Calculated properties

Compound  Space group  System  Functional  Remark  Result  observed
monoclinic LuAlO2F2  No. 15  -  r²SCAN  -  net magnetic moment 0.00 μB/atom  -
cubic Mn3Sn  No. 221  (110) slab  r²SCAN  -  work function 3.87 eV  -
trigonal Be2AlO2N  No. 164  -  r²SCAN  -  density 3.34 g/cm³; energy above competing phases 121 meV/atom; cohesive energy 6.02 eV/atom  -
orthorhombic OsSb2O7  No. 62  -  r²SCAN+rVV10  -  net magnetic moment 0.00 μB/atom  -
tetragonal LaZrO2  No. 115  -  r²SCAN  the magnetic order is undecided  largest atomic moment 0.06 μB; magnetisation 0.04 T; size of the spin polarisation at Fermi level 63 %  -
monoclinic Li2MgCdHfO5  No. 5  -  r²SCAN  -  volume 10.7 Å³/atom  -
monoclinic AlGe3N5  No. 12  -  r²SCAN  -  formation energy -0.43 eV/atom  -
BaVF4  Cmc21  -  r²SCAN+U  -  formation energy -3.61 eV/atom  -
monoclinic YAu3O6  No. 10  -  r²SCAN  -  volume 14.3 Å³/atom  -
In2HfGeTe6  P3  -  r²SCAN+rVV10  -  density 6.39 g/cm³; energy above competing phases 22 meV/atom; cohesive energy 3.61 eV/atom  -
monoclinic Pt5Se4  No. 14  spin polarization neglected  r²SCAN+rVV10  -  volume 20.1 Å³/atom  Pt5Se4 (P21/c): volume = 18.35 Å³/atom (diffraction)
orthorhombic Ta3CoB4  No. 47  spin polarization neglected  r²SCAN  -  volume 10.3 Å³/atom  -